DFT results

Compound & Symmetry & System & Method & Calculated electronic band gap [eV] & measured \\
\hline
Nb4TiMo & P-3m1 & - & AM05 & 0.00 & - \\
SrCaMgAsP & Cmc2_1 & - & HSE06 & 1.67 & - \\
WRuPtNi & Pmmm & - & r²SCAN-L & 0.00 & - \\
CuGaSeTe & I2_12_12_1 & +0.8% (100) biaxial strain & r²SCAN+rVV10+SOC & 0.39 & CuGaSeTe (I-42d): band gap 1.4 eV (film, optical transmittance and reflectance) \\
MgZn2S2Te & P3m1 & - & mBJ & 1.84 & - \\
Ir3Zn & Pmmm & - & HISS & 0.00 & - \\
Zn2GaPN4 & I-4 & +3% biaxial strain in the (001) plane, other dimensions held & M06-SX & 3.73 & - \\
Ag2InGaTe4 & I-42m & - & HSE06 & 0.61 & AgGa0.5In0.5Te2 (alloy, I-42d): band gap 1.16 eV (film, 295 K, optical absorption edge) \\
NiAs-type SnCu & P6_3/mmc & +2% (0001) biaxial strain & LDA & 0.00 & - \\
zinc-blende BP & - & [001], [110] shear strain component = +4.5% & RS-DDH & 1.56 & unstrained BP (F-43m): band gap 2.0 eV (298 K) \\
Na3CdF6 & R3 & - & r²SCAN+SOC & 0.00 & - \\
KSi & P3m1 & - & HSEsol & 0.00 & - \\
BaBO3 & P1 & - & evGW0@r²SCAN & 6.08 & - \\
CuInSO & C2/m & - & DD-r²SCANH & 2.10 & - \\
NiAgAl2 & R3m & - & HSE06 & 0.00 & - \\
TaMoN & P4/nmm & - & WC & 0.00 & - \\